Calculations on Mg2Ti2WN5 [P63/mmc] with r²SCAN yield a volume of 10 A^3/atom. Calculations on In3 Se4 [R-3m] with optB86b-vdW yield a volume of 25 A^3/atom. With r²SCAN, we obtain for Cu2 O11 Ta4 [C2/c] a volume of 12 A^3/atom. Calculations on Pa3 Ru1 Sn3 Tc2 [P-62m] with r²SCAN yield a volume of 21 A^3/atom. With r²SCAN, we obtain for Li2 S6 Ta3 [P6$_{3}$/mcm] a volume of 17 A^3/atom. Calculations on BaNiO3 [Pnma] (no spin) with r²SCAN+U yield a volume of 13 A^3/atom. In experiments on BaNiO3 (P63mc), the volume is 13.20 Å³/atom (diffraction). With r²SCAN+U, we obtain for Ni7GeO12 [R3] a volume of 9 A^3/atom. With r²SCAN, we obtain for InN (indium mononitride) [Pnma] a volume of 17 A^3/atom. In experiments on InN (P63mc), the volume is 15.39 Å³/atom (diffraction). Calculations on Pa3O8 [P-62m] with r²SCAN yield a volume of 16 A^3/atom. Calculations on Bi1 In2 La2 Sb3 [Pm] with r²SCAN+rVV10 yield a volume of 30 A^3/atom. With r²SCAN+D4, we obtain for Se1 Te2 Zr1 [P2$_{1}$/m] a volume of 28 A^3/atom. With r²SCAN+rVV10, we obtain for Cs1 Dy1 S2 [R-3m] a volume of 28 A^3/atom. Calculations on Cu1 Er1 O2 [P6$_{3}$/mmc] with HSE yield a volume of 15 A^3/atom. With r²SCAN, we obtain for BaZn2P2 [P-3m1] a volume of 22 A^3/atom. In experiments on BaZn2P2 (I4/mmm), the volume is 21.37 Å³/atom (diffraction). With r²SCAN, we obtain for body-centered cubic trisilver phosphate a volume of 14 A^3/atom. Measurements on Ag3PO4 (P-43n) find a volume of 13.68 Å³/atom (diffraction). Calculations on CoSbS (cobalt sulfoantimonide) [Pca2$_{1}$] with r²SCAN yield a volume of 17 A^3/atom. Measurements on CoSbS (Pmn21) find a volume of 17.15 Å³/atom (diffraction). Calculations on Al4 O8 Pb1 Sr1 [Pmn2$_{1}$] with r²SCAN yield a volume of 14 A^3/atom. With r²SCAN+rVV10, we obtain for Cu2ZnI4 [Cmcm] a volume of 31 A^3/atom. Calculations on TeI$_{2}$ (tellurium(II) iodide) [Pnnm] with r²SCAN yield a volume of 42 A^3/atom. With r²SCAN+rVV10, we obtain for CuC$_{5}$O$_{2}$N$_{2}$H$_{3}$Br [Pmc2$_{1}$] a volume of 12 A^3/atom. As measured, it has a volume of 12.54 Å³/atom (293 K, diffraction). With r²SCAN+U, we obtain for KFeO2 [Pna21] a volume of 16 A^3/atom. In experiments on KFeO2 (Pbca), the volume is 15.55 Å³/atom (diffraction). Calculations on Al1 As1 Si8 [R3m] with r²SCAN+rVV10 yield a volume of 21 A^3/atom. With r²SCAN+rVV10, we obtain for Rb7 Se8 Th2 [P-1] a volume of 38 A^3/atom. Calculations on brannerite-type CdV2O6 [C2/m] with r²SCANh yield a volume of 12 A^3/atom. In experiments on CdV2O6 (C2/m), the volume is 12.01 Å³/atom (diffraction).